Computed values

PBEsol predicts that orthorhombic Ba$_3$AlAs$_3$ [Cmce, no. 64] ((001) biaxial strain, ε$_∥$ = +4.5%, ε$_⊥$ = 0) has a theoretical smallest direct gap of 0.677 eV.
In the lab, unstrained PbTiO3 (tetragonal perovskite, P4mm) shows a bulk modulus of 85.7 GPa (X-ray diffraction). PBE predicts that PbTiO3 [Pm-3m] (on the lattice of PbZrO3) has a bulk modulus of 76 GPa.
PET-OMat-S (machine-learned potential) gives orthorhombic W$_2$MoO$_9$ [Cmmm, no. 65] ((001) biaxial strain, ε$_∥$ = +3.6%, ε$_⊥$ = 0) an energy relative to the unstrained cell of 50.06 meV/atom and a mean in-plane stress, positive in tension of 13.33 GPa.
Experiment gives unstrained AlN (P63mc) a volume of 10.43 Å³/atom (diffraction). PBE+D4 predicts that w-aluminum nitride ((0001) in-plane biaxial strain of -0.75%) has a volume of 10 Å³ per atom.
PBEsol predicts that rhombohedral Ni$_3$In$_2$PBr [R3m, no. 160] has a volume of 16 Å³ per atom.
PBE+U predicts that orthorhombic EuFe$_4$Co$_2$Ge$_6$ [Cmcm, no. 63] has a volume of 14 Å³ per atom.
WC gives YInGa2N4 [Cm] a hole mass (harmonic mean over directions) of 0.585 m_e.
Tersoff (force field) predicts that trigonal GeSi$_3$ [P3m1, no. 156] ((10$\bar{1}$0) in-plane biaxial strain of +2%) has a volume of 21 Å³ per atom.
PET-OMat-S (machine-learned potential) predicts that OsPt2Ni [P4/mmm] has a volume of 14 Å³ per atom.
GW (G₀W₀@PBE) gives BC2N [P2221] a theoretical smallest direct gap of 3.538 eV.
PBEsol predicts that tetragonal Li$_2$TaNbO$_6$ [P4/m, no. 83] (P = 8 GPa) has a change in volume of -4.553 %.
SevenNet-l3i5+D3(BJ) (machine-learned potential) gives wurtzite cadmium sulfide [P6$_3$mc, no. 186] ((10$\bar{1}$0) in-plane biaxial strain of +2%) a lowest optical phonon at the zone centre (negative if imaginary) of 35.28 cm⁻¹.
PBEsol predicts that hexagonal vanadium disilicide has a density of states within about 0.2 eV of the Fermi level of 0.581 states/eV per atom and an energy relative to the P6422 structure of 0.00 meV/atom.
PBE gives trigonal PbZnSe$_2$ [P3m1, no. 156] (P = 2 GPa) an electron effective mass of 0.35 electron masses.
PBE gives La2ScAlO6 [P4/mmm] (at 5 GPa) a theoretical smallest direct gap of 2.935 eV.
PBE gives cubic Li$_2$AgSn [Fm$\bar{3}$m, no. 225] an elastic constant C44 of 40.85 GPa and a Poisson's ratio (Hill average) of 0.315.
In experiments on unstrained AlSb (F-43m), the static permittivity is 11 (300 K). PBE gives wurtzite aluminum antimonide ((11$\bar{2}$0) in-plane biaxial strain of +1%) (remark: doubtful) a static dielectric constant of 13.
HSE06 predicts that antifluorite potassium sulfide has a theoretical band gap of 3.3 eV.
r2SCAN gives trigonal dimolybdenum nitride [P$\bar{3}$1m, no. 162] a density of states within about 0.2 eV of the Fermi level of 0.602 states/eV per atom.
PBEsol predicts that hexagonal In$_2$GaAlO$_6$ [P$\bar{6}$m2, no. 187] (+3% [0001] uniaxial strain, lateral dimensions fixed) has a theoretical band gap of 1.3 eV.
PBEsol gives monoclinic Au$_2$CuSn$_3$ [C2/m, no. 12] a density of states within about 0.4 eV of the Fermi level of 0.366 states/eV per atom.
Measurements on AlF3 (R-3c) find a volume of 10.92 Å³/atom (diffraction). PET-MAD-S 1.6 (machine-learned potential) gives α-AlF3 [R-3c] a volume of 11 Å³ per atom.
MACE-MPA-0 (machine-learned potential) predicts that SmLaRh2Pt2 [Imm2] has a shear modulus (Hill average) of 43.85 GPa and a Young's modulus (Hill average) of 119.3 GPa.
PBEsol predicts that HfNbO4 [P-4m2] (on the lattice of HfTiO4) has a density of states within about 0.2 eV of the Fermi level of 0.666 states/eV per atom.